DFT results

| Crystal | Space group | System | Method | Average volume per atom [Å³ per atom] | experiment |
|---|---|---|---|---|---|
| CsSrTlI$_6$ | No. 149 | - | rSCAN | 54.9 | - |
| GaPS2Se2 | C2 | - | r2SCAN+D3(BJ) | 23.9 | - |
| Y$_4$AlGaN$_6$ | No. 12 | - | optB88-vdW | 13.2 | - |
| CsK$_2$H$_6$N$_3$ | No. 8 | - | HSE06 hybrid DFT | 16.0 | - |
| CO2 | R-3m | at 3 GPa | HSE06+D3 | 12.4 | CO2 (Pa-3) at ambient pressure: volume 14.82 Å³/atom (150 K, diffraction) |
| NbNi | No. 63 | - | DFT (PBEsol) | 14.0 | - |
| MoV$_4$ | No. 2 | - | HSE06 hybrid DFT | 13.5 | - |
| Pd | - | +2.4% uniaxial strain along [110] | GFN1-xTB (tight binding) | 15.8 | unstrained Pd (Fm-3m): volume 14.71 Å³/atom (diffraction) |
| KAgAsCl$_6$ | No. 5 | - | DFT (PBEsol) | 28.6 | - |
| Sc$_2$SiGeSe$_6$ | No. 146 | -4.5% biaxial strain in the (0001) plane | r2SCAN+D3(BJ) | 22.9 | - |
| wolframite-type GaTaO$_4$ | - | - | PBEsol+U | 10.6 | - |
| NaH$_2$N | No. 113 | - | PET-OMat-S+D3(BJ) (machine-learned potential) | 9.5 | NaH2N (Fddd): volume 11.79 Å³/atom (diffraction) |